Calculated properties

HSE06 predicts that Ga3PSb2 (space group #44) has a computed smallest direct gap of 0.944 eV.
optB88-vdW predicts that LiGaSeS (space group #24) has a computed smallest direct gap of 2.281 eV.
LDA predicts that tetradymite-type Bi2Se2Te has a computed smallest direct gap of 0.590 eV. In the lab, Bi2Se2Te (alloy, R-3m) shows a band gap of 0.25 eV (ARPES at 10-80 K).
DD-r²SCANH+SOC predicts that K3Ag3As2 (space group #166) has a computed smallest direct gap of 1.961 eV.
PBEsol gives ScInN2 (space group I41/amd) (at 10 GPa) a computed smallest direct gap of 1.998 eV.
GAM gives K2RbOBr (space group P4/mmm) a computed smallest direct gap of 0.439 eV.
GW (G₀W₀@HSE06) gives NaAg3ZrSe4 (space group P-43m) a computed smallest direct gap of 2.920 eV.
MS1 gives magnesium boron nitride (Mg3BN3) (space group #123) a computed smallest direct gap of 0.838 eV.
HSE06+D3(BJ) predicts that BiAsSe3 (space group #160) has a computed smallest direct gap of 0.552 eV and a reciprocal of the direction-averaged inverse hole effective mass of 0.264 m_0.
AM05 gives BeCu2SiS4 (space group #121) (+3% biaxial strain parallel to (100), zero out-of-plane strain) a computed smallest direct gap of 1.329 eV.
HSE12s predicts that lanthanum indate (LaInO3) (space group #11) has a computed smallest direct gap of 4.421 eV.
LC-ωPBE gives Ga4PAs2Sb (space group #82) (-2% uniaxial strain parallel to [110]) a computed smallest direct gap of 5.531 eV, an elastic strain energy of 4.177 meV/atom and an applied uniaxial stress (σ > 0 for tension) of -3.025 GPa.